compound	symmetry	theory	computed VBM–CBM gap [eV]	experiment
2H-WTe2	-	LAK	1.0	WTe2 (1T' monolayer, Pmn21): band gap = 0.06 eV (monolayer, film, ARPES)
MgRhCo2C	P4/mmm	LDA	0.0	-